GeSi2C3 in P3m1; MACE-MPA-0+D3(BJ) (machine-learned potential); heat of formation: -0.08 eV atom⁻¹
MnNi3 in P-6m2; DFT (LDA); heat of formation: 0.02 eV atom⁻¹
K4SnTe4 in P-43m, no. 215; DFT (r2SCAN) (remark: doubtful: it includes the strain energy of another functional's geometry); heat of formation: -0.94 eV atom⁻¹
WReS2Se2 in Pm, no. 6; DFT (LDA) (remark: doubtful: it includes the strain energy of another functional's geometry); heat of formation: -0.56 eV atom⁻¹
delta′-NbN; DFT (LDA) (remark: doubtful: it includes the strain energy of another functional's geometry); heat of formation: -1.42 eV atom⁻¹; vs lab value: NbN (phase not stated): formation enthalpy -237.42 kJ/mol, or -1.2304 eV/atom (298 K)
SnMgSe2 in R-3m, no. 166; DFT-PBEsol; heat of formation: -0.80 eV atom⁻¹
AuCu2 in Fd-3m; DFT-PBE; heat of formation: 0.02 eV atom⁻¹
W2IrAg in Pmm2, no. 25; revTPSS; heat of formation: 0.24 eV atom⁻¹
HfWO4 in Pc, no. 7; DFT-PBEsol (remark: doubtful: it includes the strain energy of another functional's geometry); heat of formation: -2.57 eV atom⁻¹
Pb3GeTeSe3 in Cm, no. 8; DFT-PBE; heat of formation: -0.42 eV atom⁻¹
Cd4SnSiO8 in C2/m; DFT-PBEsol; heat of formation: -1.53 eV atom⁻¹
CdHg2Se2Te in Imm2, no. 44; DFT-PBE (remark: doubtful: it includes the strain energy of another functional's geometry); heat of formation: -0.32 eV atom⁻¹
Pb6CdSe7 in R-3m; BLYP (remark: doubtful: it includes the strain energy of another functional's geometry); heat of formation: -0.57 eV atom⁻¹
Zn3CdF8 in Pm-3m; DFT-PBE; heat of formation: -2.14 eV atom⁻¹
Tl2SiSe3 in P-1, no. 2; DFT-PBEsol; heat of formation: -0.41 eV atom⁻¹
zinc-blende CdS in F-43m; r²SCAN+rVV10; heat of formation: -0.81 eV atom⁻¹; vs lab value: formation enthalpy -147.6 kJ/mol (powder, 298 K, oxide melt drop solution calorimetry)
GaNbC2 in P6_3mc, no. 186; PET-OMat-S (machine-learned potential); heat of formation: 0.37 eV atom⁻¹
TiW in P4/mmm; MACE-MPA-0 (machine-learned potential); heat of formation: 0.17 eV atom⁻¹
ordered Sn0.5Ge0.25Si0.25O2 in C2, no. 5; DFT-PBE (remark: doubtful: it includes the strain energy of another functional's geometry); heat of formation: -1.71 eV atom⁻¹
ordered Mg0.25Zn0.75Se in R-3m, no. 166; DFT (r2SCAN); heat of formation: -0.75 eV atom⁻¹
HfSSe in P3m1, no. 156, P3m1 ordered phase, 25% dissimilar pairs; MACE-MPA-0+D3(BJ) (machine-learned potential); heat of formation: -1.54 eV atom⁻¹
BaNi2As2 in C2/m; MS2 (remark: doubtful: it includes the strain energy of another functional's geometry); heat of formation: -0.64 eV atom⁻¹
CdSnSbCl in Amm2, no. 38; DFT-PBEsol; heat of formation: -0.25 eV atom⁻¹
Co2Ni2AlSi7 in Fmm2, no. 42; PET-OMat-S (machine-learned potential); heat of formation: -0.45 eV atom⁻¹